Simulation summary

compound & space group & case & experiment & functional & remark & result \\
\hline
Ge3 La5 & No. 193 & - & - & revPBE & - & La spin moment 0.00 μB \\
monoclinic thallium gallium selenide & - & - & - & r²SCAN, corrected for spin-orbit coupling & - & ΔH$_f$ -0.65 eV/atom \\
YbP (ytterbium(III) phosphide) & No. 225 & - & C11 270.3 GPa (NaCl structure, single crystal, Brillouin scattering), C12 150.4 GPa (NaCl structure, single crystal, Brillouin scattering) & vdW-DF-cx & - & G$_{iso}$ 43.0 GPa; polycrystalline elastic modulus E 108 GPa; polycrystalline Poisson's ratio ν 0.250; elastic constant C$_{11}$ 189 GPa; elastic constant C$_{12}$ 13.1 GPa; elastic constant C$_{13}$ 13.1 GPa \\
Cr2N & P-31m & - & volume 9.97 Å³/atom (diffraction) & DFT (PBE) & - & V/N 9.8 Å³ per atom \\
vulcanite cupric telluride & - & - & volume 21.37 Å³/atom (diffraction) & r2SCAN meta-GGA & - & V/N 24.1 Å³ per atom \\
rutile manganous fluoride & No. 136 & - & - & HSEsol & - & highest Γ-point phonon frequency including LO-TO splitting 501 cm^-1 \\
inverse spinel magnesium ferrite & No. 74 & using the r²SCAN-D3 relaxed structure & MgFe2O4 (spinel, Fd-3m): refractive index 2.35 (at 589 nm) & HSE06 hybrid DFT & D3 may have made this false; on the structure from r²SCAN+D3, of the electrons alone, at long wavelengths & refractive index n 2.17; Δn 0.0745 \\
2H-WSe2 & P63/mmc & - & formation enthalpy -190 kJ/mol, or -0.64 eV per atom (at 298 K) & DFT (PBE) & - & ΔH$_f$ -0.56 eV/atom \\
2H-stannic sulfide & No. 164 & - & refractive index 2.16 (at 589 nm, least principal value), size of the birefringence 0.69 (CdI2 type, single crystal, at 690 nm) & revPBE & it relaxed far from the starting structure; of the electrons alone, at long wavelengths & refractive index n 2.17; Δn 0.936 \\
Cs1 Er1 Te3 Zn1 & No. 63 & - & band gap 2.12 eV (approximate value) & HSE06, corrected for spin-orbit coupling & 4f levels left out & calculated energy band gap 1.91 eV \\
scheelite-type BaMoO4 & I41/a & - & a = 5.56 Å (powder XRD) & DFT (PBE) & - & lattice parameter a 5.659 Å; c-axis lattice parameter 12.938 Å \\
mullite-type BiMn$_2$O$_5$ & - & - & - & BLYP & - & ε$_∞$ 9.75 \\
Ga1 S9 Sb1 Sm4 & No. 41 & - & volume 22.52 Å³/atom (293 K, diffraction) & PBE+D3 & - & V/N 22.2 Å³ per atom \\
black orthorhombic caesium lead iodide & - & lattice parameters and atomic positions from r2SCAN+rVV10 & - & B3LYP & - & calculated minimum direct band gap 2.76 eV \\
chalcopyrite silver gallium diselenide & - & r2SCAN-optimized structure & band gap 1.8 eV (powder, optical band gap) & r²SCAN0 & - & calculated energy band gap 2.31 eV \\
YbAgGe & P-62m & - & - & revPBE & - & K$_0$ 60 GPa \\
cubic cuprous nitride & - & - & a = 3.814 Å (diffraction) & AM05 & - & lattice parameter a 3.770 Å \\
xenotime holmium(III) phosphate & - & - & - & HSEsol & 4f levels left out & calculated minimum direct band gap 8.13 eV \\
Ag7AsS6 & P213 & on the r2SCAN structure & - & r²SCAN with independent particles and HSE06's gap, where absorption reaches 1 per μm & - & calculated optical gap E$_{opt}$ 1.52 eV \\
xenotime thulium(III) phosphate & - & - & - & r²SCAN+D3 & the highest polar mode's & frequency of the q = 0 transverse optical mode 1073 cm^-1 \\
SrHI3O9 & P21/c & - & - & LAK & - & calculated minimum direct band gap 3.92 eV \\
Ag2MoO4 & Fd-3m & - & - & DFT-LDA & - & ε$_∞$ 6.11 \\
Na2CdGe2Se6 & Cc & - & - & r²SCAN+D4 & - & ΔH$_f$ -0.72 eV/atom \\
Ca1 Fe1 O6 Si2 & No. 15 & - & bulk modulus 117 GPa (monoclinic clinopyroxene, single crystal, 300 K, single-crystal XRD in diamond anvil cell) & HSE06 hybrid DFT & - & K$_0$ 108 GPa \\